DFT results

Q: What does MACE-MPA-0 (machine-learned potential) give for MoCoBa2O6 (space group P4/mmm, No. 123)?
A: The elastic stiffness constant C44 is 52.00 GPa.

Q: What does SCAN give for ordered In0.5Ga0.5Se (space group P4/mmm, No. 123) (+3% equibiaxial strain in (001))?
A: The theoretical band-gap energy is 0.00 eV.

Q: What does HSE06@PBE give for ordered Na0.25Li0.75H (space group Pmmm, No. 47) (-0.75% equibiaxial strain in (100))?
A: The theoretical minimum direct energy gap is 4.550 eV.

Q: What does HSEsol give for beta-Si3N4 (space group P63/m)?
A: The theoretical minimum direct energy gap is 5.908 eV.
Experiment gives Si3N4 (γ, spinel, Fd-3m) a band gap of 5.05 eV (direct).

Q: What does GW (G0W0@PBE) give for aluminium nitride (AlN) (space group P6_3/mmc, No. 194) (pressurized to 3 GPa)?
A: The theoretical minimum direct energy gap is 3.973 eV.
As measured, AlN (F-43m) has a smallest direct gap of 5.93 eV (film, spectroscopic ellipsometry).

Q: What does MACE-MPA-0 (machine-learned potential) give for B3Al3As3Bi2Sb (space group Cm, No. 8) (remark: without LO-TO splitting)?
A: The highest optical phonon frequency at Γ is 380 cm^-1.

Task: estimate the MACE-MPA-0 (machine-learned potential) result for Zr5C2P3 (space group R-3m, No. 166).
Answer: elastic stiffness constant C44 138.0 GPa, Poisson's ratio from the Hill-averaged bulk and shear moduli 0.232, polycrystalline longitudinal sound velocity 7.166 km s⁻¹, polycrystalline transverse sound velocity 4.235 km s⁻¹ and Debye temperature (elastic) 554.7 K

Task: estimate the PBE+D3(BJ) result for monoclinic indium(II) selenide.
Answer: d_min(Se–first shell) 2.689 Å and longest Se–neighbour distance in the first coordination sphere 2.724 Å